Simulation summary

With DFT (PBEsol), we obtain for ScAuSn (space group P63/mmc) a V/N of 20 A^3/atom. Experimentally, ScAuSn (F-43m) has a volume of 22.04 Å³/atom (diffraction).
Calculations on aluminum (space group Fmmm) with WC yield a V/N of 18 A^3/atom. When Al (Fm-3m) is measured, the volume is 16.60 Å³/atom (diffraction).
Calculations on ordered Ge0.25Si0.75 (space group Fmm2) (+2% uniaxial strain along [100]) with DFT (PBEsol) yield a V/N of 22 A^3/atom.
With DFT (r2SCAN), we obtain for LiGaSb (space group P63/mmc) a V/N of 21 A^3/atom.